Q: What does PBEsol give for Sr2HfTiO6 [P4/mmm] (at 5 GPa)?
A: The lattice parameter along the a axis is 3.980 angstrom, the length of lattice vector c is 7.893 angstrom, the ρ is 6.610 g cm⁻³, the average nearest-neighbor distance is 2.112 angstrom, the min. Ti–1NN distance is 1.898 angstrom and the longest Ti bond length in the first coordination shell is 1.990 angstrom.

Measurements on unstrained Ba2CaWO6 (I4/m) find a band gap of 3.6 eV (powder, diffuse reflectance).
Q: What does GLLB-SC give for Ba2CaWO6 [Fm-3m] (+1.6% biaxial strain in the (001) plane)?
A: The theoretical band gap is 5.0 eV.

Task: estimate the PBEsol result for thortveitite (scandium disilicate) [C2/m, No. 12] ((001) plane strained biaxially by +3%, remaining dimensions unchanged) (remark: doubtful: the differences between the cells may be largely numerical noise or rounding).
Answer: average electron effective mass 2.12 m_0

Q: What does PBE give for CrTaC$_{2}$ [P4/mmm, No. 123]?
A: The lowest zone-center optical phonon frequency (negative if imaginary) is 162.3 1/cm.

Measurements on Ag2O (Pn-3m) find a density of 7.22 g/cm³ (cubic, 298 K) and a = 4.72 Å (cuprite).
Task: estimate the PBEsol result for cubic silver oxide [Pn-3m, No. 224].
Answer: ρ 7.380 g cm⁻³, average nearest-neighbor distance 2.038 angstrom, lattice parameter along the a axis 4.707 angstrom and mean distance d$_{avg}$ of the 2 nearest atoms from the Ag site 2.038 angstrom

Task: estimate the PBEsol result for Mg3Zn5O8 [Cm] (-0.5% uniaxial strain along [100]).
Answer: lattice parameter along the a axis 21.30 angstrom, b-axis lattice constant 3.267 angstrom, length of lattice vector c 5.640 angstrom, ρ 4.628 g cm⁻³, average nearest-neighbor distance 1.971 angstrom and min. O–1NN distance 1.961 angstrom

Q: What does r2SCAN give for Ni$_{8}$SiGe$_{3}$ [P-6m2, No. 187] (pressurized to 8 GPa)?
A: The DOS near E$_{F}$ (about ±0.4 eV) is 0.490 states/eV per atom.

When unstrained Li2AgSb (F-43m) is measured, the volume is 17.83 Å³/atom (diffraction).
Q: What does PBE give for Li$_{2}$AgSb [Cmcm, No. 63] (under biaxial strain of +1.6% in the (001) plane)?
A: The cell volume per atom is 21 Å^3/atom.

Q: What does PET-OMAD-S (machine-learned potential) give for GaBN2 [P3m1]?
A: The lowest zone-center optical phonon frequency (negative if imaginary) is 253.3 1/cm.

Q: What does PBE give for InAuO [P4$_{2}$22, No. 93]?
A: The DOS near E$_{F}$ (about ±0.4 eV) is 0.232 states/eV per atom.

Q: What does r2SCAN give for delta-titanium nitride (sheared by +4.5% between the [001] and [110] axes) (remark: without LO-TO splitting)?
A: The highest phonon wavenumber at q = 0 (without LO–TO splitting) is 531 1/cm.

Q: What does PET-OMAD-S (machine-learned potential) give for GaAlN$_{2}$ [P3m1, No. 156] (P3m1 ordering, 12% unlike pairs)?
A: The cell volume per atom is 11 Å^3/atom.

Task: estimate the PW91 result for NbMoAl10 [R-3] (remark: doubtful: it includes the strain energy of another functional's geometry).
Answer: ΔE$_{f}$ -0.2 eV/atom

Task: estimate the MACE-MPA-0 (machine-learned potential) result for Sr$_{2}$ZrTiO$_{6}$ [P4/mcc, No. 124].
Answer: ΔE$_{f}$ -3.3 eV/atom

Task: estimate the PET-OMAD-S (machine-learned potential) result for a sheet of NbSSe.
Answer: in-plane ⟨Y$_{2D}$⟩ 61.99 N/m

Task: estimate the rev-vdW-DF2 result for TiAl$_{3}$O$_{6}$ [R3, No. 146] (under biaxial strain of +0.75% in the (0001) plane).
Answer: DOS near E$_{F}$ (about ±0.2 eV) 0.482 states/eV per atom, spin polarization ratio near the Fermi energy 100 %, largest single-site spin moment (m$_{max}$) 0.867 μB, energy relative to the unstrained structure 1.466 meV atom⁻¹ and average in-plane stress (σ$_{xx}$ + σ$_{yy}$)/2 (tensile > 0) 3.651 GPa